Computed values

- tetragonal TbTi2Ga4 (#139): GGA-PBEsol average volume per atom 17.2 Å³ per atom
- cubic europium(II) bromide (EuBr2) (#225): r²SCAN average volume per atom 33.1 Å³ per atom
- rhombohedral Th2OsBr2 (#166): rev-vdW-DF2 average volume per atom 30.1 Å³ per atom
- LiCdInSe3 (Cm): r2SCAN+rVV10 average volume per atom 26.6 Å³ per atom
- black zinc diphosphide: r²SCAN average volume per atom 19.6 Å³ per atom; vs measured: ZnP2 (P43212): volume = 19.82 Å³/atom (diffraction)
- monoclinic La3SmCr4O12 (#6): r2SCAN+U average volume per atom 11.7 Å³ per atom
- cubic TaGe (#198): r²SCAN average volume per atom 16.7 Å³ per atom
- tetragonal ScTaGe (#139): r²SCAN average volume per atom 18.9 Å³ per atom